DFT results

## hexagonal manganese telluride
LDA results
remark: not the ground state
magnetic moment per atom: 1.95 μB/atom

## Tl₂PbO₃ (Cmcm)
PBEsol results
theoretical density: 9.588 g/cm^3
mean nearest-neighbour distance: 2.244 Å
a-axis lattice constant: 10.37 Å
lattice constant b: 7.305 Å
lattice parameter c: 6.073 Å
mean bond length between the Tl site and its 5 nearest neighbours: 2.843 Å

## beta-tin silicon (I4₁/amd)
WC results
average DOS within approximately ±0.2 eV of the Fermi level: 0.354 states/eV per atom
⟨vF⟩: 12.68 10⁵ m/s

## Sr₆SnPbO₂ (P4/mmm), 67% unlike-species pairs, P4/mmm ordering
PBE results
volume: 27.9 Å3/atom

## Ge5Si7 (P3m1), +2% uniaxial strain along [1-100], other dimensions held
Tersoff (force field) results
E_strain: 4.300 meV per atom
axial stress under uniaxial loading (tensile positive): 3.239 GPa

## TiTaRu₂ (P4/mmm)
PET-MAD-S 1.6 (machine-learned potential) results
Voigt–Reuss–Hill shear modulus: 77.35 GPa
Young's modulus (Voigt–Reuss–Hill average): 200.1 GPa
elastic stiffness c11: 254.2 GPa
elastic stiffness c12: 108.9 GPa
elastic stiffness c13: 121.8 GPa
elastic stiffness c33: 241.6 GPa

## CaI2 (Pnnm), +0.8% uniaxial strain along [010]
HSE06@PBE results
calculated band-gap energy: 4.60 eV
measured: unstrained CaI2 (P-3m1): band gap = 6.0 eV

## VTaC₂ (P4/mmm)
SevenNet-l3i5 (machine-learned potential) results
elastic stiffness c44: 105.3 GPa
νH: 0.294
speed of sound (longitudinal, polycrystalline): 7.140 km/s
polycrystalline transverse sound velocity: 3.857 km/s
Debye temperature (elastic): 587.4 K

## Ti₂Mo₅CrN₈ (P3m1)
PET-OMat-S (machine-learned potential) results
bulk elastic modulus: 310 GPa

## TiNb3O8 (P2/m)
PBEsol results
volume: 11.3 Å3/atom

## BYNO (Fm-3m)
PBE results
volume: 15.5 Å3/atom
measured: volume = 14.99 Å³/atom (diffraction)

## Na₅LiS₆ (Amm2), biaxially strained by +0.8% in the (010) plane
PBEsol results
conduction-band effective mass: 0.34 m₀

## K₃Sb₂Cl₉ (P321), biaxially strained by +3% in the (0001) plane
HSE06@PBE results
calculated band-gap energy: 3.30 eV

## Mg₂CdZnO₄ (P4mm)
SevenNet-l3i5 (machine-learned potential) results
remark: without LO-TO splitting
maximum zone-center phonon frequency (no LO-TO splitting): 542 cm⁻¹

## InGaNAs (Pm)
PBE results
average DOS within approximately ±0.4 eV of the Fermi level: 0.115 states/eV per atom

## TaZn₂ (Fd-3m)
PET-MAD-S 1.6 (machine-learned potential) results
lowest Γ-point phonon frequency excluding acoustic modes (imaginary reported as negative): 106.7 cm⁻¹

## SnGeSi₂O₈ (C2), biaxially strained by -1.5% in the (001) plane
HSE06@PBE results
calculated band-gap energy: 5.15 eV

## InGaSSe (R3m), biaxially strained by +0.8% in the (0001) plane
PBE+D3(BJ) results
a-axis lattice constant: 3.850 Å
lattice parameter c: 23.86 Å
theoretical density: 4.806 g/cm^3
mean nearest-neighbour distance: 2.515 Å
minimum first-shell coordination distance d_min of S: 2.530 Å
longest S bond length in the first coordination shell: 2.530 Å

## Cs₂NaAlCl₆ (Fm-3m), biaxially strained by -1% in the (001) plane
PBE+D3(BJ) results
calculated Eg (direct): 4.128 eV

## Sn₂Pb₃Si₃ (Pm), under 1.5 GPa pressure
PBE results
a-axis lattice constant: 7.517 Å
lattice constant b: 3.926 Å
lattice parameter c: 8.320 Å
theoretical density: 6.380 g/cm^3
mean nearest-neighbour distance: 2.571 Å
minimum first-shell coordination distance d_min of Pb: 2.697 Å

## AlGaN2 (P4/mmm)
PBEsol results
theoretical density: 5.834 g/cm^3
mean nearest-neighbour distance: 2.070 Å
a-axis lattice constant: 2.927 Å
lattice parameter c: 4.143 Å
mean bond length between the Al site and its 6 nearest neighbours: 2.070 Å

## LaRu2FeO6 (R3)
PBEsol results
magnetic moment per atom: 0.30 μB/atom

## BaSrNCl (R3m), at the lattice parameters of BaSrNBr
SevenNet-l3i5 (machine-learned potential) results
lowest Γ-point phonon frequency excluding acoustic modes (imaginary reported as negative): 65.81 cm⁻¹

## Pb₂PTaO₆ (Amm2)
HSE06@PBE results
calculated band-gap energy: 1.48 eV

## zircon-type ZrSiO₄, -1.5% uniaxial strain parallel to [110]
PBE0@PBE results
calculated band-gap energy: 7.50 eV
measured: unstrained ZrSiO4 (body-centred tetragonal, I41/amd): band gap = 6.5 eV (approximate experimental value)

## HfZrN₂F₂ (P-4m2), +1% uniaxial strain parallel to [110]
HSE06@PBE results
calculated Eg (direct): 5.274 eV

## Pb₃SnRu₂O₉ (P4/mmm)
PBEsol results
a-axis lattice constant: 3.983 Å
lattice parameter c: 11.96 Å
theoretical density: 9.511 g/cm^3
mean nearest-neighbour distance: 2.133 Å
minimum first-shell coordination distance d_min of O: 1.933 Å
longest O bond length in the first coordination shell: 2.080 Å

## PtPdTe₄ (C2/m)
PBE results
average DOS within approximately ±0.2 eV of the Fermi level: 0.454 states/eV per atom

## Hf₂ZrNbO₈ (P-4m2), under uniaxial strain of +1.5% in the [110] direction, other dimensions fixed
r2SCAN results
E_strain: 3.433 meV per atom
axial stress under uniaxial loading (tensile positive): 7.059 GPa

## tin carbide (Pmma)
rev-vdW-DF2 results
average DOS within approximately ±0.2 eV of the Fermi level: 0.388 states/eV per atom

## GeSi₅ (P3m1), under 4 GPa pressure
LDA results
volume: 19.1 Å3/atom

## InAlPAs (Pmm2), -2% uniaxial strain along [100]
PBEsol results
calculated band-gap energy: 0.90 eV